Computed values

| crystal | space group | case | functional | result | measured |
|---|---|---|---|---|---|
| W4Hf5 | I4/mmm | - | PET-OMAD-S (machine-learned potential) | minimum optical phonon frequency ω_min at the Γ point (imaginary modes negative) 49.36 cm-1 | - |
| double perovskite UMgBa2O6 | - | - | DFT-PBEsol | mass density 7.238 g/cm3; average nearest-neighbor distance 2.251 Å; lattice parameter a 8.344 Å; average nearest-neighbor distance at the 6-coordinate Mg site 2.098 Å | a = 8.381 Å (experimental value quoted from Galasso) |
| NbAlCa2O6 | C2/m | - | DFT (r2SCAN) | mean atomic volume 11.1 Å^3/atom | - |
| FeCuBa2O3S | P4/nmm | - | PBEsol+DMFT | maximum dynamically screened moment of a d shell in the paramagnetic state 4.653 Bohr magnetons; largest instantaneous d-shell magnetic moment 4.685 Bohr magnetons | - |
| Sn2Cu2Ag4SOTe6 | Cm | - | MACE-MPA-0 (machine-learned potential) | minimum optical phonon frequency ω_min at the Γ point (imaginary modes negative) 31.40 cm-1 | - |
| Na2HCl | P4/mmm | - | DFT-PBEsol | reciprocal of the direction-averaged inverse hole effective mass 1.244 m_0; Hill-averaged shear modulus GH 16.10 GPa; Young's modulus (Voigt–Reuss–Hill average) 39.62 GPa; elastic modulus C11 45.93 GPa; elastic modulus C12 17.61 GPa | - |
| Ni3InSnS2 | R-3m | -0.75% biaxial strain in the (0001) plane | HISS | mean atomic volume 15.7 Å^3/atom | - |
| Li (lithium) | Fm-3m | - | HSE03 | calculated band gap 0.00 eV | Li (phase not stated): band gap = 0 eV (a metal, no gap) |
| Ni3TiSiGe | P-6m2 | at p = 2 GPa | hybrid DFT (HSE06) | calculated band gap 0.00 eV | - |
| CoRu2Ta | Pmm2 | - | r²SCAN+rVV10 | heat of formation -0.15 eV/atom | - |
| Mg2K3F7 | I4/mmm | -3% isotropic strain within the (001) plane | DFT-PBEsol | effective mass of electrons 0.57 m_0 | - |
| W2S3Se | P3m1 | - | HSE06+D3(BJ) | calculated band gap 1.36 eV | - |